Simulation summary

crystal	symmetry	case	theory	remark	highest optical phonon frequency at Γ [1/cm]	expt.
C16 Zr2Ni	-	+2.25% uniaxial strain along [110], other dimensions held	DFT (PBEsol)	without LO-TO splitting	218	-
trigonal Zr2Sn2PtS10	P-3m1, trigonal	at 0.5 GPa	HSE06+D3(BJ)	without LO-TO splitting	386	-
tetragonal Ba2IrZnN	P4/mmm, tetragonal	-1% uniaxial strain along [110]	N12	without LO-TO splitting	854	-
Zr4RuCu	Cmmm	-	hybrid DFT (HSE06)	without LO-TO splitting	236	-
trigonal KPdS6Br	P312, trigonal	-	DFT (PBEsol)	without LO-TO splitting	379	-
hexagonal WNi2	P6/mmm, hexagonal	-	PET-OMAD-S (machine-learned potential)	without LO-TO splitting	323	-
rhombohedral SnS2	R-3m, rhombohedral	+1.6% biaxial strain in the (0001) plane	HSE06+D3(BJ)	without LO-TO splitting	365	unstrained SnS2 (P-3m1): highest zone-centre phonon 339 cm⁻¹ (single crystal, room-temperature far-infrared reflectivity)
orthorhombic Cr5Pb	Cmmm, orthorhombic	-	DFT (PBEsol)	doubtful; without LO-TO splitting	334	-
In3GaSeS3	Pm	-3% biaxial strain in the (001) plane, other dimensions held	DFT (r2SCAN)	without LO-TO splitting	348	-
CaSnSe2	R-3m	-	PET-OMAD-S (machine-learned potential)	without LO-TO splitting	202	-
VWTaO6	P42nm	-	PET-OMat-S (machine-learned potential)	not the ground state; without LO-TO splitting	955	-
cubic KH	Pm-3m, cubic	on the lattice of RbH	DFT (PBEsol)	without LO-TO splitting	257	-